Calculated properties

When a (110) film of MnPtSb (about 11 Å thick, with Re for the outermost Mn) is calculated with DFT (PBE), the magnetic moment is 1.06 Bohr magnetons per atom.
When a neutral Si vacancy (site 1 of 2) in monoclinic Ge3 N8 Si3 (space group No. 5) (28-atom supercell, referenced to the pure elements) is calculated with DFT (PBEsol), the formation energy E_f is 10.45 eV.
When a neutral native Si interstitial in trigonal C2 Si1 Ta1 (space group No. 156) (36 atoms/cell) is calculated with DFT (PBE), the near-Fermi-level density of states (DOS, window half-width ≈ 0.4 eV) is 0.274 states/eV per atom.
We ran PBE+D3(BJ) on W3MoS8 (space group Cm) and found that its enthalpy of formation is -0.96 eV/atom.
When Al1 N1 is calculated with DFT (PBEsol), the enthalpy of formation is -1.52 eV/atom. Experimentally, Al1 N1 (P63mc) has a formation enthalpy of -318 kJ/mol (hexagonal, 298 K).
When a sheet of InSb3Se3S3 is calculated with rev-vdW-DF2 (remark: doubtful), the VBM depth below vacuum is 5.32 eV.
We ran DFT (PBEsol) on a neutral native Se interstitial in tetragonal Al2 Mg1 S2 Se2 (space group No. 109) (28 atoms/cell) and found that its maximum atomic displacement in the host lattice is 0.885 Å.
We ran optB86b-vdW on a neutral Hf vacancy in Ti3HfCN3 (space group R3m) (32-atom cell) and found that its near-Fermi-level density of states (DOS, window half-width ≈ 0.4 eV) is 0.333 states/eV per atom.
When a thin film exposing the (111) face of Cu (~10 Å thick, outermost Cu replaced by Ag) is calculated with PW91, the near-Fermi-level density of states (DOS, window half-width ≈ 0.2 eV) is 0.291 states/eV per atom.
We ran DFT (PBEsol) on the (111) face of awaruite (Ni3Fe) (8.2-Å-thick slab) and found that its workfunction is 5.13 eV.
We ran DFT (PBEsol) on trigonal Hf2 O18 Pb1 Si6 Sr1 (space group No. 149) and found that its enthalpy of formation is -2.98 eV/atom.
We ran MACE-MPA-0 (machine-learned potential) on monoclinic Fe4 Ni1 (space group No. 12) and found that its enthalpy of formation is 0.03 eV/atom.
When VMoN2 (space group P-6m2) is calculated with DFT (PBEsol), the theoretical band gap is 0.00 eV.
When rhombohedral C5 Hf4 Zr1 (space group No. 166) is calculated with WC, the near-Fermi-level density of states (DOS, window half-width ≈ 0.4 eV) is 0.155 states/eV per atom.
We ran SCAN on rhombohedral Cs1 I2 Rb1 (space group No. 166) and found that its theoretical band gap is 4.28 eV.
We ran PW91 on the (010) face of M'-YTaO4 (space group No. 13) (10.8-Å-thick slab) and found that its VBM depth below vacuum is 7.39 eV.
When a Sb atom occupying a Ti lattice site in a sheet of S2 Ti1 (sublattice concentration 1/12) is calculated with DFT-LDA, the theoretical energy of the lowest unoccupied state relative to the highest occupied state is 0.000 eV.
We ran PW91 on the (110) face of tetrataenite (FeNi) (8.7-Å-thick slab) and found that its near-Fermi-level density of states (DOS, window half-width ≈ 0.2 eV) is 0.862 states/eV per atom, its spin polarization near the Fermi level is -57.19 % and its maximum spin magnetic moment on a single atom is 2.911 μB.
We ran DFT (PBEsol) on monoclinic As2 Ga3 O12 P1 (space group No. 5) and found that its enthalpy of formation is -1.76 eV/atom.
We ran PET-MAD-S 1.6+D3(BJ) (machine-learned potential) on KO4Cl (space group Pnma) and found that its mean atomic volume is 14.5 Å3/atom. In experiments on it, the volume is 14.80 Å³/atom (120 K, diffraction).
When a Cl atom occupying an O lattice site (next to 3 W) in hexagonal Mo1 O4 W1 (space group No. 187) (25% Cl doping) is calculated with PBE+D3(BJ), the unit cell dimension a is 2.863 Å, the cell parameter along the c axis is 10.85 Å, the average distance from the impurity site to the 3 nearest atoms is 2.515 Å and the change in average atomic volume is 12.14 %.
When the (110) face of cubic Cd1 Na2 Si1 (space group No. 216) (12.3-Å-thick slab) is calculated with r2SCAN meta-GGA, the specific surface energy is 0.39 J/m^2.
When a neutral Ni vacancy in rhombohedral Mg1 Ni1 O2 (space group No. 166) (28 atoms/cell) is calculated with PBE+U, the net spin magnetic moment per cell is 10 μB and the maximum spin magnetic moment on a single atom is 1.630 μB.
When orthorhombic Al1 Ga1 In1 P1 Sb2 (space group No. 20) is calculated with DFT (PBEsol), the theoretical band gap is 0.17 eV.